Calculated properties

With CHGNet 0.3.0+D3(BJ) (machine-learned potential), we obtain for rhombohedral ZnSiN2 (space group R3m) (15 GPa) a mean atomic volume of 10 Å^3/atom.

With PBE, we obtain for hexagonal CaCdZn10 (space group P6/mmm) (+1.2% strain applied along the [11-20] axis) a mean atomic volume of 18 Å^3/atom.

With PBE, we obtain for tetragonal ordered Hf0.25Zr0.75S2 (space group I-42m) a mean atomic volume of 21 Å^3/atom.

With PBEsol, we obtain for TaVO5 (space group I4mm) a mean atomic volume of 17 Å^3/atom. In the lab, TaVO5 (Pnma) shows a volume of 16.19 Å³/atom (diffraction).